When BeTe (space group P42/mnm) is calculated with DFT-LDA, the transverse elastic wave velocity in the polycrystal is 2.102 km s⁻¹ and the elastic-constant Debye temperature T_D is 248.4 K. We ran SevenNet-0 (machine-learned potential) on Mg2SiO4 (space group I-42d, tetragonal) and found that its average volume per atom is 12 Å³/atom. As measured, Mg2SiO4 (Pnma) has a volume of 10.36 Å³/atom (295 K, diffraction). When Y10ZnIn (space group I4/mmm, tetragonal) is calculated with GGA-PBEsol, the mean density of states in a window of roughly ±0.4 eV centred on E_F is 1.332 states/eV per atom, the isotropic shear modulus μ (Hill approximation) is 24.69 GPa, the Young's modulus (Voigt–Reuss–Hill average) is 62.74 GPa, the largest normal-mode wavenumber at the simulation cell's Brillouin-zone center is 164.8 cm⁻¹, the mixing energy relative to Y5Zn and Y5In in the P4/mmm structure is 11.79 meV atom⁻¹ and the Poisson's ratio (Hill) is 0.271. We ran HSE06 hybrid DFT on YAgSeTe (space group R-3m, rhombohedral) and found that its electron band mass is 0.54 m_0. We ran HSE06 hybrid DFT on W2TiSiC4 (space group P3m1, trigonal) (+2% biaxial strain parallel to (0001), zero out-of-plane strain) and found that its calculated band gap is 0.0 eV. When VMo (space group Cmm2, orthorhombic) (constrained to the NbMo lattice) is calculated with GGA-PBEsol, the mean density of states in a window of roughly ±0.2 eV centred on E_F is 1.101 states/eV per atom, the direction-averaged Drude plasma frequency is 5.954 eV and the bulk resistivity × MFP, directional mean is 7.191 10⁻¹⁶ Ω m². When Cr3MnSn2 (space group P4mm, tetragonal) is calculated with GGA-PBEsol, the average volume per atom is 14 Å³/atom. We ran RS-DDH on RbAuF6 (space group R-3, rhombohedral) and found that its calculated E_g^dir is 6.724 eV. When ordered W0.5Mo0.5Si (space group P21/m, monoclinic) is calculated with optPBE-vdW, the average volume per atom is 14 Å³/atom. We ran GGA-PBEsol on Ta4ZnC2S (space group P-6m2, hexagonal) and found that its C33 is 290.8 GPa, its C44 is 133.3 GPa, its Poisson's ratio (Hill) is 0.259, its polycrystalline P-wave velocity is 5.304 km s⁻¹, its transverse elastic wave velocity in the polycrystal is 3.025 km s⁻¹ and its elastic-constant Debye temperature T_D is 419.1 K. We ran MACE-MPA-0 (machine-learned potential) on LaZrGe (space group Fmmm, orthorhombic) and found that its average volume per atom is 26 Å³/atom. When CaAu3SnGe (space group P-6m2) is calculated with rev-vdW-DF2, the mean density of states in a window of roughly ±0.2 eV centred on E_F is 0.479 states/eV per atom.